Calculated properties

formula, symmetry, case, functional, remark, result, experimental value
Ga₃AlAs₄, P3m1, -, HSE06@PBE, -, calculated minimum vertical band gap 1.113 eV, "Ga0.75Al0.25As (alloy, F-43m): band gap 1.81 eV (film, 300 K, direct, reflectivity)"
In2PAs, R3m, -, GFN1-xTB (tight binding), -, mean atomic volume 27.3 A^3/atom, -
Al₃Ti₂, R3̄m, -, EAM (force field), -, softest optical mode frequency at q = 0 (negative if unstable) 54.64 cm⁻¹, -
InAl₅, P2/m, -, PBE, -, minimum distance from In to its nearest neighbors 2.968 Å; maximum first-shell In–neighbour separation r_max 3.066 Å, -
cesium silicofluoride, Fm3̄m, on the lattice of Tl2SiF6, rev-vdW-DF2, doubtful, mh* (harmonic average over directions) 6.284 m_0, -
ScZnTlC₂, P4̄m2, at 20 GPa, LAK, doubtful, mean density of states in a window of roughly ±0.2 eV centred on EF 0.028 states/eV per atom, -
hexagonal-diamond germanium, P6₃/mmc, -, r²SCAN, -, mean atomic volume 22.9 A^3/atom, "Ge (Fd-3m): volume 22.63 Å³/atom (298 K, diffraction)"
SnTeO4, Cmmm, at 10 GPa, LDA, -, calculated energy band gap 0.56 eV, -
SrAl₂SnO₆, R32, -, SevenNet-l3i5 (machine-learned potential), -, softest optical mode frequency at q = 0 (negative if unstable) -215.0 cm⁻¹, -
rock-salt LiCl, Fm-3m, +1% biaxial strain in the (111) plane, PBEsol, -, lattice parameter a 5.086 Å; density 2.141 g/cm3; average distance from each atom to its closest neighbor 2.543 Å; minimum distance from Cl to its nearest neighbors 2.543 Å; maximum first-shell Cl–neighbour separation r_max 2.543 Å; relative change in the (111) interplanar spacing -0.535 %, "unstrained LiCl (Fm-3m): density 2.068 g/cm³ (single crystal, 295 K); unstrained LiCl (rock-salt, Fm-3m): a = 5.14 Å (323 K, salt in PDMS foam, dry N2, partly dehydrated, in situ XRD)"
TiTaGe₂Si₂, F222, -, AM05, -, mean density of states in a window of roughly ±0.2 eV centred on EF 0.281 states/eV per atom, -
vacancy-ordered double perovskite dicesium tin hexaiodide, -, "+2% uniaxial strain along [111], other dimensions held", HSE06@PBE, -, calculated minimum vertical band gap 1.018 eV, -